compound  space group  system  theory  result  observed
hexagonal TiNbCAs  No. 187  -  SCAN  ΔEf -0.89 eV atom⁻¹  -
orthorhombic TaNb3N4  No. 35  -  DFT-PBEsol  average DOS within approximately ±0.2 eV of the Fermi level 0.102 states/eV per atom; Hill-averaged shear modulus GH 234.4 GPa; Hill-averaged Young's modulus 573.2 GPa; Poisson's ratio from the Hill-averaged bulk and shear moduli 0.222; longitudinal acoustic velocity (polycrystalline average) 8.084 km s⁻¹; isotropic aggregate VS 4.830 km s⁻¹  -
YAu2Ga2  I4/mmm  -  DFT-HSE06  cell volume per atom 19.8 Å³/atom  -
orthorhombic Y2Sc2GaN5  No. 71  -  DFT-r2SCAN  calculated minimum direct band gap 1.214 eV  -
rhombohedral MgCd4S5  No. 160  -  PBE0  calculated bandgap 3.02 eV  -
tetragonal TaRh  No. 123  -  rev-vdW-DF2  average DOS within approximately ±0.4 eV of the Fermi level 0.784 states/eV per atom  -
monoclinic Sc8S5O7  No. 5  -  DFT-PBEsol  me* 0.88 m0  -
hexagonal lithium iodate  -  (0001)-plane biaxial strain: +1.6%  PET-OMAD-S+D3(BJ) (machine-learned potential)  minimum optical phonon frequency ω_min at the Γ point (imaginary modes negative) 132.8 cm⁻¹; Tr(κL)/3 at 300 K 2.909 W m⁻¹ K⁻¹; lattice thermal conductivity perpendicular to the c axis at 300 K 2.598 W m⁻¹ K⁻¹; c-axis κ_lat at 300 K 3.530 W m⁻¹ K⁻¹; isotropic average of the lattice thermal conductivity tensor at 300 K in the absence of isotopic disorder 2.913 W m⁻¹ K⁻¹  unstrained LiIO3 (P63): thermal conductivity = 1.27 W/(m K) (in the basal plane, 298 K), thermal conductivity = 0.65 W/(m K) (along c, 298 K)